First-principles data

Mg2CdZn3O6 (P3m1, #156), +2.4% isotropic strain within the (11-20) plane; DFT (PBEsol); hole effective mass m_h* harmonically averaged over directions: 1.110 m_0; strain energy E_s: 10.53 meV per atom; direction-averaged in-plane stress σ_ip (positive for tension): 6.799 GPa
MnFePdNi (P4mm, #99); DFT (PBEsol); DOS near E_F (about ±0.2 eV): 0.729 states/eV per atom; average electron speed at the Fermi level: 3.461 10⁵ m/s; spin polarization P close to the Fermi level: -49.96 %; maximum local spin moment: 3.452 μB
Hf2TiC3 (P-3m1, #164); PET-OMAD-S (machine-learned potential); c44: 184.7 GPa; Poisson's ratio ν_H in the Hill approximation: 0.206; v_L (polycrystal): 6.532 km s⁻¹; isotropic aggregate V_S: 3.973 km s⁻¹; Debye temperature derived from elastic moduli: 579.3 K
Li2TaNbSe6 (R3); HSE06@PBE; calculated electronic band gap: 1.15 eV
delta-tantalum nitride; DFT (PBEsol); crystallographic density D_x: 15.42 g/cc; ⟨d_NN⟩: 2.189 Å; a-axis length: 4.379 Å; average distance from the Ta site to its 6 nearest neighbors: 2.189 Å [experimental value: density 15.6 g/cm³ (δ, fcc), a = 4.33 Å (powder)]
YSc2InN4 (P4mm, #99); PET-MAD-S 1.6 (machine-learned potential); lowest zone-centre optic mode frequency (negative when imaginary): 113.8 cm⁻¹
copper pyroarsenate (Cu2As2O7) (C2, #5), -1% isotropic strain within the (100) plane; DFT (PBE) (remark: not the ground state); net spin moment: 0.17 Bohr magnetons per atom
LaCu2 (P6/mmm, #191); SCAN (remark: doubtful: it includes the strain energy of another functional's geometry); heat of formation: -0.24 eV/atom
SnGeSi2O8 (P2/m, #10); rigid-ion Morse (force field) (remark: without LO-TO splitting); maximum zone-center phonon frequency (no LO-TO splitting): 970 cm⁻¹
TiW3 (P2/m, #10); EAM (force field); cell volume per atom: 16.3 Å³ per atom
In2Ga5As7 (P1, #1), -2.4% isotropic strain within the (100) plane; PET-MAD-S 1.6 (machine-learned potential); strain energy E_s: 10.62 meV per atom; direction-averaged in-plane stress σ_ip (positive for tension): -3.056 GPa
Ga4P2AsSb (R3m); PBEsol+D3(BJ) (remark: without LO-TO splitting); maximum zone-center phonon frequency (no LO-TO splitting): 373 cm⁻¹
Sc2Se2Te (I-4m2, #119); DFT (PBEsol) (remark: without LO-TO splitting); maximum zone-center phonon frequency (no LO-TO splitting): 292 cm⁻¹
ZrTi3O8 (P2), -1.6% uniaxial strain along [001]; DFT (r2SCAN); calculated minimum vertical band gap: 3.254 eV
platinum diselenide (PtSe2), free-standing 2D crystal; DFT (PBE); ionization energy: 5.72 eV
RhAl3 (Pm-3m); PET-OMat-S (machine-learned potential); heat of formation: -0.50 eV/atom